With DFT-r2SCAN, we obtain for the (001) Fe₂Co surface (Cmcm) a work function of 4.88 eV. Calculations on the (104) Mg₃CuAu₄ surface (P4/mmm) with DFT-r2SCAN yield a work function of 4.24 eV. With DFT-r2SCAN, we obtain for the (103) surface of Nb5GaC2 (Immm) a work function of 4.60 eV. With r2SCAN+rVV10, we obtain for the (130) Ba₅In₂Bi₆ surface (Pbam) a work function of 3.54 eV. Calculations on the (001) VTe₂ surface (C2/m) with r2SCAN+rVV10 yield a work function of 5.18 eV. When VTe2 (P-3m1) is measured, the work function is 4.7 eV (film, 1 layer, (001) face, 300 K, synchrotron photoemission). With DFT-r2SCAN, we obtain for the (112) Sc₄Ir₃Zn surface (I4/mmm) a work function of 3.50 eV. Calculations on the (011) surface of YWN2 (Pnma) with DFT-r2SCAN yield a work function of 2.29 eV. With DFT-r2SCAN, we obtain for the (150) orthorhombic WB surface a work function of 4.71 eV. With r2SCAN+rVV10, we obtain for the (311) Ti₂TcIr surface (Fm-3m) a work function of 3.78 eV. Calculations on the (110) Y₂HgTl surface (Fm-3m) with DFT-r2SCAN yield a work function of 3.63 eV. Calculations on the (010) surface of EuI3 (Cmcm) with r2SCAN+rVV10 yield a work function of 6.42 eV. Calculations on the (112) PbSe₂ surface (I4/mcm) with r2SCAN+rVV10 yield a work function of 4.49 eV.